| Formula | Space group | Case | Functional | Remark | Result | lab value |
|---|---|---|---|---|---|---|
| GaAs–AlScO3 interface | - | - | DFT-r2SCAN | a learned potential made the glass; this method failed its lab check | mass density of the insulator 3.316 g/cc; electronic dielectric constant of the gate insulator 3.418 | - |
| Au2Cu2Ni | No. 12 | 197Au Mössbauer spectroscopy | DFT-r2SCAN | - | quadrupolar splitting for Au -0.26 mm/s; EFG tensor eigenvalue Vzz for Au -2.41 ×10²¹ V/m²; EFG asymmetry parameter η at the Au site 0.27 | - |
| Ni2Mo3O8 | P63mc | - | DFT-r2SCAN | - | spin magnetic moment μS on the nickel atom 1.63 μ_B | ordered moment = 1.1 μB (hexagonal, polar honeycomb M2Mo3O8 type, single crystal, for Ni, 2 K, single-crystal neutron diffraction) |
| CaZrCo4P4 | P4/mmm | - | r²SCAN + SOC | - | magneto-crystalline anisotropy energy density K_MCA 0.24 MJ/m³; E_MAE 0.049 meV per magnetic atom; anisotropy field Ba 2.3 T; magnetic hardness parameter κ 2.15; theoretical maximum energy product 13 kJ/m³ | - |
| AuSbTe | No. 156 | - | r²SCAN+rVV10 | - | EFG tensor eigenvalue Vzz for Au 1.25 ×10²¹ V/m²; EFG asymmetry parameter η at the Au site 0.00; modulus of the gold nuclear quadrupole coupling e²Qq/h 16.5 MHz; highest nuclear quadrupole resonance frequency of gold 8.27 MHz | - |
| La2AuAl3 | P63/mmc | - | DFT-r2SCAN | - | EFG tensor eigenvalue Vzz for Au -0.16 ×10²¹ V/m²; EFG asymmetry parameter η at the Au site 0.00 | - |
| UCe2Li3Se6 | No. 12 | - | DFT-r2SCAN | - | number of electrons in occupied 5d states per Ce atom 1.8; number of electrons in occupied 4f states per Ce atom 1.2; VBM-referenced center of mass of the occupied Ce 4f partial DOS -0.48 eV; number of electrons in occupied 6d states per U atom 2.0; number of electrons in occupied 5f states per U atom 3.1; VBM-referenced center of mass of the occupied U 5f partial DOS -0.30 eV | - |
| monoclinic lithium metatitanate | - | free carriers (electrons) | r²SCAN + SOC | - | maximum PF/τ at 600 K 23 ×10¹⁰ W/(m K² s) | - |
| Zn3AuMn | No. 63 | - | r²SCAN + SOC | - | m_orb(Mn) for M ∥ c 0.004 μ_B; Mn orbital magnetic moment (spin quantization axis along [1 −0.23 0]) -0.004 μ_B | - |
| CuZn2GaS4 | I-42m | neutral Ga vacancy, Ga-rich | DFT-r2SCAN | ends as Cu on Ga's site beside a vacancy of Cu | formation energy 3.21 eV | - |
| Y2CuInS4 | Cmcm | - | HSE06 + SOC | - | ratio of electrical conductivity to relaxation time at 600 K without doping 9.3e-06 ×10¹⁸ per Ω m s | - |
| diiron arsenide (Fe2As) | No. 129 | - | DFT-r2SCAN | - | metric chroma C*ab 7 | - |